crystal; symmetry; case; theory; remark; result; measured
Heusler VNi₂Sn; Fm-3m; -; PET-OMat-S (machine-learned potential); -; volume per atom 13.8 A^3/atom; volume = 13.74 Å³/atom (diffraction)
InGa₃BSb₅; R3m; -; PBEsol; -; calculated VBM–CBM gap 0.00 eV; -
ZnSb₂Te; R3m; -; SevenNet-0+D3(BJ) (machine-learned potential); without LO-TO splitting; highest phonon wavenumber at q = 0 (without LO–TO splitting) 184 cm⁻¹; -
ScPt₆Al; P4/mmm; -; PBEsol; -; formation energy per atom -0.89 eV atom⁻¹; -
ordered MgBr₀.₂₅Cl₀.₂₅I₁.₅; Cm; -; LDA; -; formation energy per atom -1.53 eV atom⁻¹; -
Cs₂NaZnF₆; Fm-3m; under 8 GPa; r2SCAN+D3(BJ); -; volume per atom 14.2 A^3/atom; -
Bi₃AsSe₆; R3m; -; r2SCAN-L; -; hole eff. mass (directional harmonic avg.) 0.322 m_0; -
AgZnSO4F; C2/c; -; HSE06; -; lowest zone-centre optic mode frequency (negative when imaginary) 18.92 cm⁻¹; -
Pd₄AgAl₅; P4/mmm; -; PET-OMat-S (machine-learned potential); -; "G_Hill 41.65 GPa; isotropic Young's modulus in the Voigt–Reuss–Hill (VRH) scheme 113.1 GPa; elastic stiffness coefficient c11 160.9 GPa; elastic stiffness coefficient c12 121.2 GPa; elastic stiffness coefficient c13 118.3 GPa; elastic stiffness coefficient c33 153.3 GPa"; -
NiMo3Se8; R-3; -; MACE-MPA-0 (machine-learned potential); -; formation energy per atom -0.23 eV atom⁻¹; -
CsLiCdTe₂; I-4m2; -; PBEsol; -; "elastic stiffness coefficient c13 12.30 GPa; elastic stiffness coefficient c33 29.65 GPa; elastic stiffness coefficient c44 11.55 GPa; Hill-averaged Poisson ratio 0.247; longitudinal wave velocity of the polycrystalline aggregate 2.675 km/s; aggregate shear-wave velocity V_S 1.551 km/s"; -
strontium nickelate (SrNiO₃); P6₃mc; -; PBEsol; -; calculated VBM–CBM gap 1.13 eV; -